{"formula": "PdSn2", "sg": "Fm-3m", "case": "Sn_Pd (q = 0), 24-atom cell, Sn-rich", "xc": "r2SCAN+D3(BJ)", "remark": "doubtful", "formation energy E_f [eV]": 1.6}
{"formula": "ZnInF5", "sg": "C2/c", "case": "neutral In vacancy, 28-atom cell", "xc": "r²SCAN", "mean outward displacement of first-shell atoms from the defect site [Å]": 0.252, "maximum host-atom displacement Δr_max [Å]": 0.481}
{"formula": "KGaH2", "sg": "Cmcm", "case": "(001) slab, 9.0 Å film", "xc": "HSE06", "calculated min. direct gap [eV]": 1.045}
{"formula": "BaScCuTe3", "sg": "P21/m", "xc": "r²SCAN", "average electron effective mass [m₀]": 0.55}
{"formula": "Pt2Ag3", "sg": "R-3m", "case": "(10-11) slab, 7.2 Å film", "xc": "r2SCAN+SOC", "remark": "doubtful: it includes the strain energy of another functional's geometry", "surface energy [J m-2]": 1.5}
{"formula": "MgVN2", "sg": "R-3m", "case": "(10-10) slab, 6.7 Å film", "xc": "r²SCAN", "VBM depth below vacuum [eV]": 4.4}
{"formula": "1T-VSe2", "sg": "P-3m1", "case": "Sc substituting for V, 1 in 9", "xc": "r²SCAN", "density of states within about 0.4 eV of the Fermi energy [states/eV per atom]": 0.489, "near-EF spin polarization [%]": 67.42, "net spin magnetic moment per cell [Bohr magnetons]": 8.188, "highest spin moment of any atom [Bohr magnetons]": 1.364}
{"formula": "rhombohedral polonium", "case": "(11-20) slab, 11.9 Å film", "xc": "LDA", "remark": "doubtful", "density of states within about 0.2 eV of the Fermi energy [states/eV per atom]": 0.486}
{"formula": "YAuSi", "sg": "P-62m", "xc": "HSE12", "calculated band-gap energy [eV]": 0.0}
{"formula": "TiCr2MnO8", "sg": "Cm", "xc": "HSE06", "average volume per atom [Å³/atom]": 11}
{"formula": "Sr2SnSb2", "sg": "P4/mbm", "case": "neutral Sb-on-Sn antisite, 30-atom cell", "xc": "r²SCAN", "mean outward displacement of first-shell atoms from the defect site [Å]": 0.010, "maximum host-atom displacement Δr_max [Å]": 0.069}
{"formula": "LaAuGa2", "sg": "R-3m", "case": "Vac_La (q = 0), 32-atom cell", "xc": "PBEsol", "density of states within about 0.4 eV of the Fermi energy [states/eV per atom]": 0.505}
{"formula": "hexagonal gallium(III) phosphide", "case": "Te_Ga, 1 in 18", "xc": "WC", "calculated largest gap near EF [eV]": 0.348, "calculated gap between the highest occupied and lowest unoccupied levels [eV]": 0.000, "expt.": "GaP (P63mc): band gap = 2.19 eV (nanostructure, film, 10 K, photoluminescence excitation)"}
{"formula": "HfNbCN", "sg": "P3m1", "case": "(11-20) slab, 6.2 Å film", "xc": "r²SCAN", "avg. NN distance rNN [Å]": 2.098, "slab thickness between the outermost nuclei [Å]": 4.723, "closest atom–atom distance [Å]": 1.970}
{"formula": "WMo2SnS8", "sg": "P3m1", "case": "O_i (q = 0), 36-atom cell, from the pure elements", "xc": "MS0", "remark": "doubtful: it includes the strain energy of another functional's geometry", "formation energy E_f [eV]": -0.4}
{"formula": "Co3ZnC", "sg": "R-3m", "case": "Mg_Zn, 1 in 7", "xc": "BEEF-vdW", "remark": "doubtful: it includes the strain energy of another functional's geometry", "ΔE_sub [eV]": -0.2}
{"formula": "TiTaMoIr", "sg": "F-43m", "case": "(110) slab, 8.9 Å film", "xc": "PBEsol", "work function φ [eV]": 4.7}
{"formula": "tungsten diphosphide", "sg": "C2/m", "case": "Al_W, 1 in 12", "xc": "PBEsol", "ΔE_sub [eV]": 1.7}
{"formula": "In3GaAl2Sb6", "sg": "P2", "case": "Vac_In (q = 0) (site 1 of 2), 24-atom cell, from the pure elements", "xc": "r2SCAN+D4", "formation energy E_f [eV]": 2.8}
{"formula": "Al5P2As2Sb", "sg": "Cm", "xc": "optB86b-vdW", "remark": "doubtful", "average electron effective mass [m₀]": 0.33}
{"formula": "Pt4Pd3Al", "sg": "C2/m", "case": "Zn_Al, 1 in 4", "xc": "HSE06", "density of states within about 0.4 eV of the Fermi energy [states/eV per atom]": 0.728}
{"formula": "WMoS3Se", "sg": "Pmn21", "case": "atomically thin sheet, 1 layer", "xc": "rVV10", "remark": "doubtful", "VBM depth below vacuum [eV]": 6.0}
{"formula": "Hf2N2Se", "sg": "P63/mmc", "case": "(11-20) slab, 7.2 Å film", "xc": "HSE06", "VBM depth below vacuum [eV]": 6.6}
{"formula": "Hg4SrZn3O8", "sg": "R-3m", "xc": "HSE06", "average electron effective mass [m₀]": 0.41}
{"formula": "Sr2ZnNSb", "sg": "P21/m", "case": "Cd_Zn, 1 in 8", "xc": "BLYP", "remark": "doubtful: it includes the strain energy of another functional's geometry", "ΔE_sub [eV]": 0.7}
{"formula": "SrAg2RhF8", "sg": "P2/m", "case": "neutral Ag vacancy, 36-atom cell", "xc": "HSE06", "density of states within about 0.4 eV of the Fermi energy [states/eV per atom]": 0.122, "near-EF spin polarization [%]": -99.10, "net spin magnetic moment per cell [Bohr magnetons]": 4, "highest spin moment of any atom [Bohr magnetons]": 0.626}
{"formula": "FeCo3Ni4", "sg": "R3m", "case": "(11-20) slab, 4.9 Å film", "xc": "PBEsol", "work function φ [eV]": 4.5}
{"formula": "chromium diarsenide", "sg": "Pnn2", "case": "Vac_As (q = 0), 36-atom cell", "xc": "r²SCAN", "remark": "doubtful: the moment doesn't fit the electron count, so bands are partly filled on this k-mesh", "net spin magnetic moment per cell [Bohr magnetons]": 0.852, "highest spin moment of any atom [Bohr magnetons]": 3.004}
{"formula": "Sc3RuAg2", "sg": "P4/mmm", "case": "(110) slab, 9.2 Å film", "xc": "TASK", "calculated band-gap energy [eV]": 0.0}
{"formula": "Ti5Se4", "sg": "I4/m", "case": "Te_Se, 1 in 12", "xc": "HSE06", "ΔE_sub [eV]": 1.0}
{"formula": "Sn3Si2GeN8", "sg": "Cm", "xc": "rev-vdW-DF2", "remark": "doubtful: it includes the strain energy of another functional's geometry", "ΔHf [eV atom⁻¹]": -0.2}
{"formula": "Ba5P4", "sg": "Cmce", "xc": "PBEsol", "calculated min. direct gap [eV]": 0.993}